| Compound | Space group | System | experiment | Functional | Remark | Result |
|---|---|---|---|---|---|---|
| rutile HfO$_{2}$ | - | (001) surface, 9.6 Å film | - | HSE06 | - | ionization energy 7.17 eV |
| Ge3Sb6Se2STe9 | - | sheet | - | LDA | doubtful | ionization energy 5.15 eV |
| Mo1 Te4 W1 | #31 | 2D slab, 1 layer | - | PBE+D3(BJ) | - | work function 4.39 eV |
| Cl4 Cs1 K3 | #221 | V$_{\mathrm{Cl}}^{0}$ (next to 6 K), 32-atom cell | - | PBE | - | mean outward shift of the defect site's first shell of neighbours 0.082 Å; largest shift of a host atom 0.082 Å |
| BaSrTi2O6 | Pm | V substituting for Ti (site 2 of 2), 12.5% V | Ba0.5Sr0.5TiO3 (alloy, Pm-3m): optical gap 3.2 eV (film, spin-coated at 8000 rpm on Si(100), annealed 850 C, reflectance Tauc plot) | PBEsol | - | calculated widest gap near the Fermi level 1.263 eV; calculated gap between filled and empty levels 0.000 eV |
| Ga1 In1 Sb2 | #31 | - | - | PET-OMAD-S (machine-learned potential) | - | volume 31.5 Å³ per atom |
| rock-salt MgS | #225 | (001) surface, 7.8 Å film | - | HSE06@PBE | - | calculated band gap 3.87 eV |
| Bi1 Mg1 | #187 | - | - | PBE+D3(BJ) | - | calculated band gap 0.00 eV |
| In1 Sb7 | #229 | - | - | PET-OMAD-S (machine-learned potential) | - | bulk modulus 64 GPa |
| C2 Ge1 Sn3 | #156 | (11$\bar{2}$0) surface, 5.6 Å film | - | PBEsol | - | work function 4.52 eV |
| Nb1 P1 | #109 | Nb$_{\mathrm{i}}^{0}$, 36-atom cell | - | PBEsol | - | calculated gap between filled and empty levels 0.000 eV |
| O4 Ti1 Zr1 | #11 | (010) surface, 3.6 Å film | - | WC | - | ionization energy 7.59 eV |
| Al1 Ga2 In1 O6 | #8 | - | - | PBEsol | - | lattice constant a 12.53 Å; lattice constant b 3.110 Å; lattice constant c 5.904 Å |
| N8 Si3 Sn3 | #6 | Xe$_{\mathrm{i}}^{0}$, 28-atom cell, from the pure elements | - | LAK | doubtful: it includes the strain energy of another functional's geometry | formation energy 4.83 eV |
| Cl4 Fe1 Li2 | #65 | Fe$_{\mathrm{Li}}^{0}$, 28-atom cell | - | PBEsol | - | mean outward shift of the defect site's first shell of neighbours -0.071 Å; largest shift of a host atom 0.196 Å |
| rock-salt YSb | #225 | (001) surface, 12.4 Å film | - | PET-OMAD-S (machine-learned potential) | - | surface energy 0.62 J/m² |
| Ag8 Ga1 Li4 Zn3 | #221 | - | - | PBEsol | doubtful: the k-mesh, or the interpolation on it, may be too coarse | density of states within about 0.4 eV of the Fermi level 0.298 states/eV per atom; energy of mixing from LiAg2Ga and LiAg2Zn in the Fm-3m structure -0.633 meV/atom |
| InSb | - | (10-10) film, about 12 Å thick, with As for the outermost Sb | - | PBE+D3 | - | electron affinity 4.12 eV |
| S1 Se1 W1 | #160 | 2D slab, 2 layers | - | PBE+D3(BJ) | doubtful | ionization energy 5.60 eV |
| WMoP2As2 | Cm | - | - | PET-MAD-S 1.6 (machine-learned potential) | - | shear modulus (Hill average) 104.9 GPa; Young's modulus (Hill average) 255.8 GPa; Poisson's ratio (Hill average) 0.219 |
| chalcopyrite MgSnAs$_{2}$ | - | - | - | PBE | - | lattice constant a 6.152 Å; lattice constant c 12.08 Å; density 4.254 g/cm³; mean distance to the nearest neighbour 2.645 Å; shortest distance between two atoms 2.642 Å |
| Pd1 Sn4 | #68 | (110) surface, 8.6 Å film | - | PBE | - | mean distance to the nearest neighbour 2.738 Å; distance between the film's outermost nuclei 7.437 Å; shortest distance between two atoms 2.713 Å |
| LiSc2Pt | Fm-3m | - | - | r2SCAN+rVV10 | doubtful: it includes the strain energy of another functional's geometry | formation energy -0.79 eV per atom |
| cubic InAs | #216 | (110) surface, 8.6 Å film | ionisation energy 5.42 eV ((110) face) | HSE06 | - | ionization energy 5.28 eV |